Simulation summary

| Crystal | Space group | Theory | Mean atomic volume [Å^3/atom] | measured |
|---|---|---|---|---|
| Rh2ZnGe | Fm-3m | DFT-r2SCAN | 13.5 | - |
| tetragonal Ti2ZnSn | I4/mmm, no. 139 | MACE-MPA-0 (machine-learned potential) | 17.2 | - |
| orthorhombic Tl2S2Te | Cmc21, no. 36 | PET-MAD-S 1.6 (machine-learned potential) | 29.4 | - |
| tetragonal ScHfZrZn3 | I4/mmm, no. 139 | DFT-PBEsol | 17.7 | - |
| monoclinic MgSc5N6 | C2/m, no. 12 | DFT-r2SCAN | 11.3 | - |
| BaCaSnP2 | Cmc21 | DFT-r2SCAN | 28.5 | - |
| monoclinic La2W3O12 | C2/c, no. 15 | PET-OMAD-S (machine-learned potential) | 15.4 | - |
| SnSi7GeC | Cm | DFT-PBEsol | 19.0 | - |
| Mg3ZnSi4N8 | C2 | DFT-r2SCAN | 10.5 | - |
| cubic Ba4SO3 | P-43m, no. 215 | DFT-PBEsol | 28.8 | - |
| cubic ScFeIrRh | F-43m, no. 216 | PET-OMat-S (machine-learned potential) | 15.3 | - |
| orthorhombic Al4Sb3P | Imma, no. 74 | SevenNet-0 (machine-learned potential) | 28.6 | - |
| Be3ZnO4 | I-42m | MACE-MPA-0 (machine-learned potential) | 8.2 | - |
| Sc6In2O | Fm-3m | DFT-r2SCAN | 20.2 | - |
| monoclinic GaAl4As4Sb | C2, no. 5 | PET-OMAD-S (machine-learned potential) | 24.0 | - |
| tetragonal Zr5Ru | P4/mmm, no. 123 | r2SCAN+D3(BJ) | 20.8 | - |
| cubic TaRhCu4 | F-43m, no. 216 | DFT-HSE06 | 12.7 | - |
| tetragonal NbCoC2 | P4/mmm, no. 123 | WC | 9.8 | - |
| tetragonal LaPd4Sn6 | I-42m, no. 121 | r2SCAN+D3(BJ) | 22.3 | - |
| BaCaMg2Bi4 | Imma | DFT-PBEsol | 31.3 | - |
| Rh4NiIn5 | P4/mmm | r2SCAN+rVV10 | 16.0 | - |
| orthorhombic Zr3HfTi2Ge2P | Amm2, no. 38 | PET-OMAD-S (machine-learned potential) | 17.7 | - |
| PdNi2Sn4 | C2/m | DFT-PBEsol | 18.4 | - |
| orthorhombic SrGa2Al | Pnma, no. 62 | DFT-r2SCAN | 22.8 | - |
| Na3LiB4C4 | P-6m2 | GAM | 9.2 | - |
| rhombohedral PbSnTe2 | R3m, no. 160 | PET-OMat-S (machine-learned potential) | 35.8 | - |
| rhombohedral ZnSe | R3m, no. 160 | DFT-HSE06 | 23.2 | ZnSe (F-43m): volume 22.55 Å³/atom (diffraction) |
| Cd3Se2Te | Cc | DFT-HSE06 | 31.0 | - |
| monoclinic Cd6SSe4Te | C2, no. 5 | DFT-r2SCAN | 29.2 | - |
| cubic TiTaFeCo | F-43m, no. 216 | EAM (force field) | 13.9 | - |
| monoclinic K2Sc2TeSeS2 | Cm, no. 8 | DFT-PBEsol | 25.2 | - |
| cubic TiNbVIr | F-43m, no. 216 | MACE-MPA-0 (machine-learned potential) | 15.2 | - |